Calculated properties

| crystal | space group | system | functional | remark | result | measured |
|---|---|---|---|---|---|---|
| LaYCr2O6 | R3, No. 146 | +1% uniaxial deformation along [0001] | DFT (PBE) | - | mean lateral strain ε_lat 0.054 % | - |
| ordered Hf0.5Zr0.5N | P4/mmm, No. 123 | - | DFT-LDA | - | V/N 11.3 Å^3/atom | - |
| BiTaSe4 | - | two-dimensional crystal | optB88-vdW | - | work function φ 5.74 eV | - |
| beta-Ti | - | - | DFT (PBEsol) | - | V/N 16.6 Å^3/atom | volume = 17.68 Å³/atom (298 K, diffraction) |
| Ga2BiBr | P-6m2, No. 187 | cell parameters taken from Ga2BiI | revPBE | - | near-Fermi-level density of states (DOS, window half-width ≈ 0.2 eV) 0.241 states/eV per atom | - |
| AlIn3P2As2 | Pm, No. 6 | - | DFT (PBE) | - | calculated bandgap energy 0.54 eV | - |
| Mg6SnS4Te3 | Immm, No. 71 | - | DFT (PBEsol) | - | longest Mg–X distance (X = first-shell neighbor) 2.969 Å | - |
| Fe4InAlB4 | Cmmm, No. 65 | - | r2SCAN meta-GGA | not the ground state | E_form -0.14 eV per atom | - |